First-principles data

AgCuFe2Se4 in I-4 / HSE06 hybrid DFT / volume: 23 Å3/atom
cobalt hafnium niobium nitride (Co₂Hf₂NbN₅) in P2/m, No. 10 / r2SCAN meta-GGA / volume: 11 Å3/atom
NaTi(HF2)F4 in C2/c / HSEsol / volume: 16 Å3/atom
lanthanum cobalt aluminum oxide (LaCo₂AlO₅) in P1, No. 1 / r²SCAN+U / volume: 11 Å3/atom
hafnium nickel boride (Hf₄NiB) in P6̄, No. 174 / r2SCAN meta-GGA / volume: 17 Å3/atom
niobium nickel silicide (NbNiSi) in P6̄2m, No. 189 / r2SCAN meta-GGA / volume: 13 Å3/atom
CoNi2Ge2 in P21/m / r2SCAN meta-GGA / volume: 13 Å3/atom
manganese vanadium sulfide (Mn₂VS₃) in Cm, No. 8 / r²SCAN+rVV10 / volume: 19 Å3/atom
magnesium nickel fluoride (MgNiF₅) in C2/c, No. 15 / r2SCAN meta-GGA / volume: 11 Å3/atom
Ni₂Sb₂Te₅ in P3̄m1, No. 164 / r²SCAN+rVV10 / volume: 26 Å3/atom
yttrium nickel sulfide (Y₂Ni₂S₅) in Cmc2₁, No. 36 / r2SCAN meta-GGA / volume: 18 Å3/atom
LiMgGe3N5 in P21/c, no spin / r2SCAN meta-GGA / volume: 11 Å3/atom
copper sulfide (CuS₂) in Pnma, No. 62 / r²SCAN+rVV10 / volume: 17 Å3/atom [expt.: CuS2 (P21): volume = 15.50 Å³/atom (293 K, diffraction)]
lithium rhenium oxide (LiReO₄) in F4̄3m, No. 216 / r2SCAN meta-GGA / volume: 25 Å3/atom [expt.: LiReO4 (P-1): volume = 14.47 Å³/atom (diffraction)]
MnWSiS6 in P3m1 / r²SCAN+rVV10 / volume: 18 Å3/atom
SnIrTeSe₆ in P3̄m1, No. 164 / r²SCAN+rVV10 / volume: 25 Å3/atom
ScTi4P5 in P63/mmc / r²SCAN+rVV10 / volume: 16 Å3/atom
intermetallic Zr₂WRe₃ in P6₃/mmc, No. 194 / DFT (PBEsol) / volume: 17 Å3/atom
SiSO₄ in P1, No. 1 / r²SCAN+rVV10 / volume: 17 Å3/atom
cobalt indium fluoride (CoInF₇) in C2/c, No. 15 / r²SCAN+U+rVV10 / volume: 13 Å3/atom
nickel scandium oxide (Ni₂Sc₂O₅) in C2, No. 5 / r²SCAN+U / volume: 11 Å3/atom
bismuth zirconium tin sulfide (Bi₂ZrSnS₆) in Pmn2₁, No. 31, no spin / r²SCAN+rVV10 / volume: 25 Å3/atom
molybdenum nitride (Mo₂N₃) in P6̄2m, No. 189 / r2SCAN meta-GGA / volume: 11 Å3/atom
MgTiB₂O₆ in C2/c, No. 15 / r²SCAN+U / volume: 9 Å3/atom
Zn₃Ge₃N₄ in P1, No. 1 / r2SCAN meta-GGA / volume: 13 Å3/atom
titanium manganese germanide (Ti₆MnGe) in P4̄m2, No. 115 / r2SCAN meta-GGA / volume: 16 Å3/atom
iron ruthenium silicide (FeRuSi₂) in P2₁, No. 4 / r2SCAN meta-GGA / volume: 12 Å3/atom
calcium iridium oxide (CaIrO₄) in P2/c, No. 13 / HSE06 hybrid DFT / volume: 13 Å3/atom
tantalum germanide (Ta₁₃Ge₂) in P4₂/m, No. 84, no spin / r2SCAN meta-GGA / volume: 18 Å3/atom
barium vanadium carbide (BaVC) in P2/c, No. 13 / r2SCAN meta-GGA / volume: 27 Å3/atom
zinc oxide (ZnO₂) in Pa3̄, No. 205 / r²SCAN+U / volume: 10 Å3/atom
CoRu2S6 in P63/mcm / r²SCAN+rVV10 / volume: 17 Å3/atom